HSE06 run on tetragonal Co2MnFe intermetallic (P4/mmm) finished: net magnetization = 2.49 μB per atom
PBEsol run on hexagonal Co5In intermetallic (P-62m) finished: net magnetization = 1.20 μB per atom
HSE06 run on tetragonal LaGd2In intermetallic (P4/mmm) (remark: not the ground state) finished: net magnetization = 3.75 μB per atom
r²SCAN+rVV10 run on rhombohedral CoNi2Pd intermetallic (R-3m) finished: net magnetization = 0.92 μB per atom
PBEsol run on V3Mo3Ni2 (R32) finished: net magnetization = 0.02 μB per atom
HSEsol run on cubic Ni2Si (nickel silicide) (Fm-3m), at the lattice parameters of Ir2Si finished: net magnetization = 0.00 μB per atom
r2SCAN run on cubic Mn2CoSn intermetallic (F-43m), +1.2% strain applied along the [111] axis finished: net magnetization = 2.25 μB per atom; vs experimental value: unstrained Mn2CoSn (F-43m): saturation moment per atom = 0.745 μB (polycrystal, 5 K, SQUID)
r2SCAN run on orthorhombic FeGeO3 (Pmma) finished: net magnetization = 0.80 μB per atom
LDA run on rhombohedral CaCuF6 (calcium copper fluoride) (R-3), (0001) biaxial strain, ε = +1.6% finished: net magnetization = 0.12 μB per atom
LDA+SOC run on monoclinic Ca3FeCu2O6 (calcium iron copper oxide) (C2/m) finished: net magnetization = 0.28 μB per atom
HSEsol run on rhombohedral WVTe4 (tungsten vanadium telluride) (R3m), at the lattice parameters of WMoTe4 finished: net magnetization = 0.17 μB per atom
LDA run on trigonal HfVSe2Te2 (P-3m1) finished: net magnetization = 0.20 μB per atom
SCAN+rVV10 run on PtNO2F6 (Cmmm), at 1.5 GPa finished: net magnetization = 0.10 μB per atom
HISS run on monoclinic YVOSe2 (C2/m), under 2.5 GPa finished: net magnetization = 0.40 μB per atom
LDA run on hexagonal NiGaO3 (nickel gallium oxide) (P63/mmc), (11-20) biaxial strain, ε = +0.5% finished: net magnetization = 0.20 μB per atom
r2SCAN run on anti-ThCr2Si2-type Gd2BiO2, (001) biaxial strain, ε = +1% finished: net magnetization = 2.80 μB per atom
PBEsol run on YZrFeAl3 (R3m) finished: net magnetization = 0.25 μB per atom
r²SCAN+rVV10 run on trigonal MoSeTe (P-3m1), at the lattice parameters of ZrSeTe finished: net magnetization = 0.67 μB per atom
r²SCAN+SOC run on PtNi2Co3 (P4/mmm) finished: net magnetization = 1.25 μB per atom
HISS run on orthorhombic LaCo3Pd2 intermetallic (Cmmm), -1% strain applied along the [010] axis finished: net magnetization = 0.96 μB per atom
rev-vdW-DF2 run on tetragonal FePd2Rh intermetallic (I-4m2), under 4 GPa finished: net magnetization = 0.93 μB per atom
TASK run on tetragonal Rh2CoSb (rhodium cobalt antimonide) (I4/mmm) finished: net magnetization = 0.56 μB per atom; vs experimental value: saturation moment per atom = 0.65 μB (tetragonal D0_22 Heusler, single crystal, 2 K, magnetometry)
rVV10 run on triclinic RhO2F6 (P-1), under 4 GPa finished: net magnetization = 0.11 μB per atom
r2SCAN run on hexagonal ZrVP (zirconium vanadium phosphide) (P-62m) finished: net magnetization = 0.45 μB per atom